We ran r2SCAN+U on monoclinic Li11Mn5SbO18 (C2) and found that its average volume per atom is 8.8 Å3/atom.

We ran r2SCAN+rVV10 on monoclinic SbICl2 (P2_1/m) and found that its average volume per atom is 32.4 Å3/atom.

When monoclinic BaNi2P4 (C2/m) (without spin polarization) is calculated with DFT-r2SCAN, the average volume per atom is 17.7 Å3/atom.

We ran DFT-PBE on rhombohedral FeCr(BO3)2 (R-3) and found that its average volume per atom is 9.0 Å3/atom.

When cubic AuGa (Pm-3m) is calculated with DFT-r2SCAN, the average volume per atom is 17.5 Å3/atom. In experiments on AuGa (Pnma), the volume is 17.14 Å³/atom (diffraction).

When triclinic Bi2OClF3 (P-1) is calculated with r2SCAN+rVV10, the average volume per atom is 16.2 Å3/atom.

We ran DFT-r2SCAN on BaVF4 (Cmc21) and found that its average volume per atom is 15.4 Å3/atom.

When cubic ordered SrSe0.25S0.75 (Pm-3m) is calculated with DFT-HSE06, the average volume per atom is 28.3 Å3/atom.

When tetragonal Pa3Ge7Si2 (P4/mmm) is calculated with DFT-r2SCAN, the average volume per atom is 18.8 Å3/atom.

We ran DFT-r2SCAN on Fe4Co3 (R-3m) and found that its average volume per atom is 11.4 Å3/atom.

When monoclinic TlAu3Se2 (P2_1/m) is calculated with r2SCAN+rVV10, the average volume per atom is 25.9 Å3/atom.

When CsNO2 (Imm2) is calculated with r2SCAN+rVV10, the average volume per atom is 24.5 Å3/atom.